Computed values

r2SCAN meta-GGA predicts that NiMoWTi (#216) has a cell volume per atom of 14.5 Å^3/atom.
DFT (PBE) gives NiRu (#123) a cell volume per atom of 12.3 Å^3/atom.
r2SCAN meta-GGA gives hexagonal close-packed zinc a cell volume per atom of 14.4 Å^3/atom. Experiment gives it a volume of 15.21 Å³/atom (diffraction).
r2SCAN meta-GGA gives titanium aluminide (#141) a cell volume per atom of 16.2 Å^3/atom.
SevenNet-l3i5+D3(BJ) (machine-learned potential) predicts that tetragonal PbTiO3 (P4mm) has a cell volume per atom of 12.9 Å^3/atom. As measured, it has a volume of 12.62 Å³/atom (298 K, diffraction).
Vashishta (force field) gives indium(III) phosphide (ε_[001] = +1.5%, uniaxial) a cell volume per atom of 25.4 Å^3/atom. As measured, unstrained InP (F-43m) has a volume of 25.27 Å³/atom (diffraction).
DFT (PBEsol) gives rutile magnesium fluoride (remark: doubtful) a cell volume per atom of 11.0 Å^3/atom. Measurements on MgF2 (P42/mnm) find a volume of 10.87 Å³/atom (diffraction).
MACE-MPA-0 (machine-learned potential) gives ordered In0.5Al0.5P (#156) ((0001) in-plane biaxial strain of -3%) a cell volume per atom of 22.6 Å^3/atom.
r2SCAN meta-GGA predicts that fluorite-type lanthanum dihydride ((001) in-plane biaxial strain of +1%) has a cell volume per atom of 15.3 Å^3/atom. As measured, unstrained LaH2 (Fm-3m) has a volume of 15.00 Å³/atom (diffraction).
DFT (PBEsol) predicts that alpha-calcium has a cell volume per atom of 40.6 Å^3/atom. Experiment gives it a volume of 43.34 Å³/atom (diffraction).
DFT-LDA predicts that Ca2AsI (#166) has a cell volume per atom of 28.9 Å^3/atom. In experiments on Ca2AsI (R-3m), the volume is 31.10 Å³/atom (diffraction).
DFT (PBEsol) predicts that Zn2CdSb2 (#164) has a cell volume per atom of 23.4 Å^3/atom.
PET-OMat-S (machine-learned potential) predicts that ordered CdS0.5Te0.5 (#115) has a cell volume per atom of 31.0 Å^3/atom.
PET-OMAD-S (machine-learned potential) gives distrontium germanide (#62) a cell volume per atom of 32.3 Å^3/atom. Measurements on it find a volume of 33.67 Å³/atom (diffraction).
r2SCAN+rVV10 gives gallium(III) arsenide ((111) in-plane biaxial strain of -1.5%) a cell volume per atom of 22.0 Å^3/atom. In the lab, unstrained GaAs (F-43m) shows a volume of 22.59 Å³/atom (diffraction).
optB86b-vdW predicts that rock-salt SrSe (Fm-3m) (+0.75% uniaxial strain along [001]) has a cell volume per atom of 30.5 Å^3/atom. In experiments on unstrained SrSe (Fm-3m), the volume is 30.23 Å³/atom (diffraction).
PBEsol+D3 gives cubic barium fluoride (#225) (at 12 gigapascals) a cell volume per atom of 16.7 Å^3/atom. When BaF2 (Fm-3m) at ambient pressure is measured, the volume is 19.86 Å³/atom (diffraction).
DFT (PBEsol) predicts that Al2Os (#139) has a cell volume per atom of 13.8 Å^3/atom.
PET-OMat-S (machine-learned potential) gives Mg2CaSb2 (#164) ((0001) in-plane biaxial strain of -0.5%) a cell volume per atom of 28.7 Å^3/atom. When unstrained Mg2CaSb2 (P-3m1) is measured, the volume is 28.51 Å³/atom (diffraction).
MEAM (force field) gives hcp Mg (P63/mmc) (at 6 GPa) a cell volume per atom of 20.5 Å^3/atom. When Mg (P63/mmc) at ambient pressure is measured, the volume is 23.79 Å³/atom (diffraction).
DFT (PBE) predicts that lithium carbodiimide (#139) (ε_[001] = +1%, uniaxial) has a cell volume per atom of 12.2 Å^3/atom. Experimentally, unstrained Li2CN2 (I4/mmm) has a volume of 11.78 Å³/atom (diffraction).
PET-MAD-S 1.6+D3(BJ) (machine-learned potential) predicts that rhombohedral aluminium fluoride (at 2.5 gigapascals) has a cell volume per atom of 9.9 Å^3/atom. Measurements on AlF3 (R-3c) at ambient pressure find a volume of 10.90 Å³/atom (diffraction).
DFT (PBEsol) gives auricupride (Cu3Au) (at 12 gigapascals) a cell volume per atom of 12.0 Å^3/atom. Measurements on Cu3Au (Pm-3m) at ambient pressure find a volume of 13.08 Å³/atom (diffraction).
DFT (PBE) predicts that W2Nb2C3 (#139) has a cell volume per atom of 12.1 Å^3/atom.